Calculated properties

With PBE+U, we obtain for Ag1 Cr2 K2 O8 Rb1 (space group P3̄m1, no. 164) (remark: doubtful: it includes the strain energy of another functional's geometry) an energy of mixing from K3AgCr2O8 and Rb3AgCr2O8 in the P-3m1 structure of -5.078 meV/atom.
Calculations on a (110)-oriented surface of Al1 Cu1 Ni1 (space group Imm2, no. 44) (10.5 Å film) with DFT (PBEsol) yield a work function of 5.01 eV.
In the lab, InSe (R3m) shows a work function of 4.5 eV ((001) face, XPS secondary-electron cutoff). With PW91, we obtain for a (110)-oriented surface of rocksalt indium monoselenide (10.5 Å film) a work function of 4.35 eV.
With DFT (PBEsol), we obtain for Br6 Mg2 V1 (space group P3̄1m, no. 162) (remark: doubtful) a theoretical widest gap near the Fermi level of 1.367 eV.
Calculations on the (100) surface of Na2LiCo3O6 (space group C2/m) (6.3 Å film) with LDA+U yield an electron affinity of 2.79 eV.
Calculations on the (100) surface of In2GaSb3 (space group I-4m2) (9.0 Å film) with PBEsol+D3(BJ) yield an ionization energy of 4.54 eV.
Calculations on Al1 In1 N3 Y1 (space group Imm2, no. 44) with DFT (PBE) yield a volume of 12.2 Å³ per atom.
With DFT (PBEsol), we obtain for Al1 N4 Ti3 (space group P3m1, no. 156) a lattice constant a of 3.200 Å and a lattice constant c of 10.41 Å.
Calculations on a (100)-oriented surface of Ge4 S3 Se5 (space group C2, no. 5) (15.3 Å film) with DFT (PBE) yield a mean distance to the nearest neighbour of 2.315 Å, a distance between the film's outermost nuclei of 15.40 Å and a shortest distance between two atoms of 2.228 Å.
Calculations on a sheet of BiTeI (space group P3m1) (2 layers) with PBEsol+D3(BJ) (remark: doubtful) yield an ionization energy of 5.76 eV.
Calculations on the (110) surface of MgHfN2 (space group I-42d) (8.6 Å film) with optB88-vdW yield an electron affinity of 2.56 eV.
Calculations on the (110) surface of rock-salt HfN (space group Fm-3m) (7.9 Å film) with DFT (PBEsol) yield a surface energy of 3.09 J/m².
With r2SCANh, we obtain for strontium replacing cesium (Sr_Cs) in CsMnI₃ (cesium manganese iodide) (space group P6₃/mmc, no. 194) (1 in 6) a theoretical widest gap near the Fermi level of 3.171 eV, a theoretical gap between filled and empty levels of 0.421 eV, a net spin moment of the cell of 1 μB and a largest spin moment on one atom of 4.550 μB.
With DFT (PBEsol), we obtain for cadmium replacing iron (Cd_Fe) in Fe1 K1 Te2 (space group C2/c, no. 15) (under +3% of biaxial strain in the (010) plane, 1 in 8) (remark: doubtful: it includes the strain energy of another functional's geometry) a substitution energy of -0.40 eV.
With revPBE+D3(BJ), we obtain for In4Sb3P (space group P-43m) a formation energy of 0.00 eV per atom.
Calculations on Sb2 Sn2 Te5 (space group Cm, no. 8) with r2SCAN meta-GGA yield a lattice constant a of 13.92 Å, a lattice constant b of 6.242 Å and a lattice constant c of 9.861 Å.
With HSE06+D3(BJ), we obtain for Cd2 S1 Se1 (space group P1, no. 1) a theoretical widest gap near the Fermi level of 1.724 eV and a theoretical gap between filled and empty levels of 1.724 eV.
With DFT (PBE), we obtain for a thin film exposing the (001) face of CaO (calcium oxide) (about 14 Å thick) an electron affinity of 0.65 eV.
Calculations on the (010) surface of FeB-type TiSi (space group Pnma) (3.6 Å film) with DFT (PBE) (remark: doubtful: it includes the strain energy of another functional's geometry) yield a surface energy of 1.96 J/m².
With vdW-DF2, we obtain for a (112̄0)-oriented surface of C1 Ge1 Se1 Zn1 (space group R3m, no. 160) (5.3 Å film) an ionization energy of 4.84 eV.
Calculations on As substituting for Se (site 1 of 2) in MoSSe (space group P-6m2) (1 in 12) with MACE-MPA-0+D3(BJ) (machine-learned potential) yield a substitution energy of 1.27 eV.
Calculations on Ca1 Se4 Y2 (space group Fd3̄m, no. 227) with r2SCAN meta-GGA yield a theoretical band gap of 2.56 eV.
Calculations on Nb1 O8 Ta1 Y2 (space group P1, no. 1) with MACE-MPA-0 (machine-learned potential) yield a bulk modulus of 145 GPa.
Calculations on Hf1 N5 Nb1 Ti1 Zr2 (space group Imm2, no. 44) with DFT (PBEsol) yield a formation energy of -1.80 eV per atom.